Calculated properties

* PtNi4 (I4/m): MS-B86bl volume 11.5 Å³/atom
* oP10-CrB4: PET-OMat-S (machine-learned potential) volume 7.4 Å³/atom; vs measured: CrB4 (Immm): volume 7.48 Å³/atom (293 K, diffraction)
* MgHf2In (P4/mmm, tetragonal): HISS volume 21.4 Å³/atom
* FePdNi4 (P-3m1, trigonal), 1/1 superlattice: GGA-PBEsol volume 11.4 Å³/atom
* SrMgPd2Si2 (P-3m1, trigonal): SevenNet-0 (machine-learned potential) volume 19.8 Å³/atom
* LaYCo2Bi4 (P4mm, tetragonal), 1/1 superlattice: MACE-MPA-0 (machine-learned potential) volume 25.1 Å³/atom
* Ba2Au2GaSn (P21/c, monoclinic), 2/2 superlattice: r²SCAN volume 27.5 Å³/atom
* MnCoNi2 (P4/mmm): PET-OMat-S (machine-learned potential) volume 11.2 Å³/atom